{"formula": "B2 RuAl", "xc": "LAK", "net magnetic moment [μB/atom]": 0.00}
{"formula": "tetragonal Mo5Si3", "sg": "I4/mcm", "measured": "volume = 14.17 Å³/atom (diffraction)", "xc": "r²SCAN+D4", "volume [Å³/atom]": 14.1}
{"formula": "spinel CdIn2O4", "sg": "Fd-3m", "xc": "r²SCAN0", "formation energy [eV/atom]": -1.70}
{"formula": "rock-salt LaS", "sg": "Fm-3m", "xc": "HSE06", "TO phonon at Γ [cm⁻¹]": 264}
{"formula": "beta-Ga2O3", "sg": "C2/m", "measured": "volume = 10.44 Å³/atom (273 K, diffraction)", "xc": "MS2", "volume [Å³/atom]": 10.6}
{"formula": "CoS2", "sg": "#205", "measured": "a = 5.535 Å (pyrite, powder XRD)", "xc": "revTPSS", "lattice constant a [Å]": 5.474}
{"formula": "alpha-Gd", "measured": "volume = 33.10 Å³/atom (diffraction)", "xc": "r²SCAN, at 300 K with vibrations", "volume [Å³/atom]": 34.2}
{"formula": "garnet-type Co3Al2Si3O12", "xc": "vdW-DF-cx", "bulk modulus [GPa]": 179}
{"formula": "YAuGe", "sg": "#186", "xc": "PBE0", "formation energy [eV/atom]": -0.92}
{"formula": "MnSn2", "sg": "#140", "measured": "volume = 20.13 Å³/atom (diffraction)", "xc": "HSE06+D3", "volume [Å³/atom]": 20.6}
{"formula": "Pb2(VO)3(SeO3)5", "sg": "Pnma", "case": "on the r2SCAN+U structure", "measured": "Pb2(VO)3(SeO3)5 (orthorhombic): band gap = 3.14 eV", "xc": "r²SCANh", "calculated band gap [eV]": 3.17}
{"formula": "orthorhombic LiGaS2", "case": "r2SCAN-optimized structure", "measured": "band gap = 4.15 eV (orthorhombic Pna21, single crystal, optical absorption)", "xc": "B3LYP", "calculated band gap [eV]": 4.54}
{"formula": "Mo2C", "sg": "#60", "measured": "a = 4.733, b = 6.029, c = 5.205 Å (orthorhombic beta phase, 300 K, Pbcn setting, powder XRD, on the paper's own axes)", "xc": "PBEsol", "lattice constant a [Å]": 4.703, "lattice constant b [Å]": 6.010, "lattice constant c [Å]": 5.181}
{"formula": "skutterudite CoAs3", "sg": "#204", "measured": "band gap = 0.18 eV (skutterudite, polycrystal, hot-pressed, thermal gap from resistivity)", "xc": "HSE06+D3", "calculated least direct gap [eV]": 0.77}
{"formula": "P-phase NaNbO3", "sg": "#57", "measured": "band gap = 3.4 eV (photoconductivity)", "xc": "PBE0", "calculated band gap [eV]": 4.67}
{"formula": "Cs3Bi2I6Cl3", "sg": "#164", "measured": "band gap = 2.07 eV", "xc": "HSE06, corrected for spin-orbit coupling", "calculated least direct gap [eV]": 2.15}